Calculated properties

vacancy-ordered double perovskite Rb2SeBr6 [Fm-3m], at 4 GPa; r2SCAN; average volume per atom: 28.3 A^3/atom
AgCd2GaO4 [Fmm2]; r2SCAN; average volume per atom: 15.0 A^3/atom
Sn2GeTe6 [P-3m1]; LDA; average volume per atom: 28.2 A^3/atom
WCo3Si5 [I-4m2]; PBEsol; average volume per atom: 13.1 A^3/atom
silicon(IV) selenide [P-3m1], -1% uniaxial strain along [11-20]; HSE06+D3; average volume per atom: 21.5 A^3/atom [observed: unstrained SiSe2 (Ibam): volume 28.28 Å³/atom (diffraction)]
BeHgGe2P4 [Aem2]; HSE06; average volume per atom: 19.8 A^3/atom
ordered SrMg0.5Cd1.5 [Cm]; HSE06; average volume per atom: 30.4 A^3/atom
gamma-ZrH [P42/mmc], -0.8% biaxial strain in the (001) plane; PBEsol; average volume per atom: 12.6 A^3/atom [observed: unstrained ZrH (P42/mmc): volume 13.01 Å³/atom (diffraction)]
CdZn3Se3Te [R3m]; HSE06; average volume per atom: 26.0 A^3/atom
NaAgI6 [P-1], +0.75% biaxial strain in the (001) plane; PBEsol; average volume per atom: 41.0 A^3/atom
ordered Cd0.8Hg0.2S0.8Te0.2 [Cm], +1.6% biaxial strain in the (001) plane; Stillinger-Weber (force field); average volume per atom: 27.0 A^3/atom
Ge6PbSe8 [R-3]; r2SCAN+rVV10; average volume per atom: 25.9 A^3/atom
InPd6Te [P4/mmm], +2% uniaxial strain along [110]; r2SCAN; average volume per atom: 16.4 A^3/atom
ordered Al0.5Ga0.5N [R-3m]; SevenNet-0 (machine-learned potential); average volume per atom: 8.9 A^3/atom
CaCo2Si2 [I4/mmm]; HSE06; average volume per atom: 14.6 A^3/atom
C20H8S2 [P21/c]; rVV10; average volume per atom: 10.5 A^3/atom [observed: volume 10.75 Å³/atom (173 K, diffraction)]
TiHfCN [P4/mmm]; optB88-vdW; average volume per atom: 11.1 A^3/atom
SrLu2HfO6 [R-3]; LAK; average volume per atom: 15.2 A^3/atom
Sc2MoS [R-3m]; HSE06; average volume per atom: 18.7 A^3/atom
selenious anhydride [Pmc21]; MACE-MPA-0+D3(BJ) (machine-learned potential); average volume per atom: 14.8 A^3/atom [observed: SeO2 (P42/mbc): volume 14.65 Å³/atom (173 K, diffraction)]
Ti3MoC3N [R3m], -1.5% biaxial strain in the (10-10) plane; PET-MAD-S 1.6 (machine-learned potential); average volume per atom: 9.9 A^3/atom
Ba2Sr4TiO8 [I4/mmm]; LDA+U; average volume per atom: 17.3 A^3/atom
chromium titanium aluminium carbide [P63/mmc]; SevenNet-0 (machine-learned potential); average volume per atom: 11.0 A^3/atom
VRuCo2 [P4/mmm]; r2SCAN; average volume per atom: 11.5 A^3/atom
NiCo3Al4 [P4/mmm]; r2SCAN; average volume per atom: 11.4 A^3/atom
Mg3Y4Co2 [P2/m]; SevenNet-0 (machine-learned potential); average volume per atom: 24.0 A^3/atom
MgVF6 [C2/m], +2% biaxial strain in the (100) plane; MACE-MPA-0+D3(BJ) (machine-learned potential); average volume per atom: 14.9 A^3/atom
Sc3Ga2Al2N7 [R3m]; PET-OMat-S+D3(BJ) (machine-learned potential); average volume per atom: 9.9 A^3/atom
ZrNb3Se8 [R-3m]; r2SCAN+rVV10; average volume per atom: 23.5 A^3/atom
ordered In0.2Al0.8P0.2Sb0.8 [I-4]; SevenNet-l3i5 (machine-learned potential); average volume per atom: 29.2 A^3/atom
IrSn4 [Ccce], +1% uniaxial strain along [001]; PET-OMat-S (machine-learned potential); average volume per atom: 23.8 A^3/atom [observed: unstrained IrSn4 (I41/acd): volume 22.66 Å³/atom (diffraction)]
Sc2Ni3 [Cmce]; r2SCAN+rVV10; average volume per atom: 14.8 A^3/atom